Computed values

## Hf7O16Sr2 in R-3, No. 148, Nb replacing Hf (Nb_Hf) (6-fold site), 1/7 substitution
HSE06@PBE results
calculated largest eigenvalue gap in the neighborhood of the Fermi level: 4.248 eV
calculated electronic gap between occupied and empty levels: 1.601 eV
net magnetic moment of the simulation cell (spin only): 1 μB
maximum site-projected spin moment: 0.650 μB

## Al3As2P in I-4m2, No. 119, N replacing P (N_P), 1/5 substitution
PBEsol results
calculated largest eigenvalue gap in the neighborhood of the Fermi level: 1.261 eV
calculated electronic gap between occupied and empty levels: 1.261 eV

## Ge2N4Si in P21/m, No. 11, neutral Ge vacancy defect (Vac_Ge) (site 1 of 2), periodic cell with 28 atoms
PBEsol results
calculated largest eigenvalue gap in the neighborhood of the Fermi level: 2.070 eV
calculated electronic gap between occupied and empty levels: 0.000 eV

## Ga5InN6 in R3, No. 146
HSEsol results
calculated largest eigenvalue gap in the neighborhood of the Fermi level: 2.542 eV
calculated electronic gap between occupied and empty levels: 2.542 eV

## AuORb in I4/mmm, No. 139
HSE06@PBE results
calculated largest eigenvalue gap in the neighborhood of the Fermi level: 2.851 eV
calculated electronic gap between occupied and empty levels: 2.851 eV

## Rb4TiSe4 in P-43m, neutral Ti vacancy, 36-atom cell
HSE06 results
calculated largest eigenvalue gap in the neighborhood of the Fermi level: 2.484 eV
calculated electronic gap between occupied and empty levels: 0.700 eV
net magnetic moment of the simulation cell (spin only): 4 μB
maximum site-projected spin moment: 0.501 μB

## CdMg3Se6Zn2 in P3m1, No. 156
HSE06@PBE results
calculated largest eigenvalue gap in the neighborhood of the Fermi level: 2.168 eV
calculated electronic gap between occupied and empty levels: 2.168 eV

## GeO4Si in Cmmm, No. 65, neutral O self-interstitial (O_i), +2% biaxial strain in the (001) plane ({001} in the parent tetragonal cell), 24-atom supercell
PBE0@PBE results
calculated largest eigenvalue gap in the neighborhood of the Fermi level: 5.511 eV
calculated electronic gap between occupied and empty levels: 5.511 eV

## Al2AsIn2P3 in Pmm2, No. 25, neutral antisite In on the Al sublattice (In_Al) (next to 4 P), periodic cell with 32 atoms
r2SCAN+rVV10 results
calculated largest eigenvalue gap in the neighborhood of the Fermi level: 1.679 eV
calculated electronic gap between occupied and empty levels: 1.679 eV

## MgSSeZn in P3m1, No. 156, neutral Mg vacancy defect (Vac_Mg), periodic cell with 36 atoms
HSE06 results
remark: doubtful
calculated largest eigenvalue gap in the neighborhood of the Fermi level: 1.972 eV
net magnetic moment of the simulation cell (spin only): 2 μB
maximum site-projected spin moment: 0.353 μB

## ScAlO3 (scandium orthoaluminate) in R-3, No. 148
HSEsol results
calculated largest eigenvalue gap in the neighborhood of the Fermi level: 6.432 eV
calculated electronic gap between occupied and empty levels: 6.432 eV

## CdZnO2 in R3m, Sn substituting for Cd, 14.3% Sn
mBJ results
calculated largest eigenvalue gap in the neighborhood of the Fermi level: 1.051 eV
calculated electronic gap between occupied and empty levels: 0.546 eV

## SSeTe2W2 in P3m1, No. 156, Bi replacing Se (Bi_Se), 1/4 substitution
rVV10 results
calculated largest eigenvalue gap in the neighborhood of the Fermi level: 0.323 eV
calculated electronic gap between occupied and empty levels: 0.000 eV

## NiO (nickelous oxide) in R-3m, No. 166, P replacing O (P_O), 1/14 substitution
HSE03 results
remark: doubtful
calculated largest eigenvalue gap in the neighborhood of the Fermi level: 1.879 eV
net magnetic moment of the simulation cell (spin only): 0.000 μB
maximum site-projected spin moment: 1.643 μB
experiment: undoped NiO (R-3m): band gap = 4.0 eV (powder, O K-edge x-ray emission and absorption)

## SSeZn2 in P3m1, No. 156
r2SCAN0 results
calculated largest eigenvalue gap in the neighborhood of the Fermi level: 3.450 eV
calculated electronic gap between occupied and empty levels: 3.450 eV

## Al5GaN6 in P3m1, No. 156, neutral antisite Al on the Ga sublattice (Al_Ga), periodic cell with 48 atoms
PBE results
calculated largest eigenvalue gap in the neighborhood of the Fermi level: 3.047 eV
calculated electronic gap between occupied and empty levels: 3.047 eV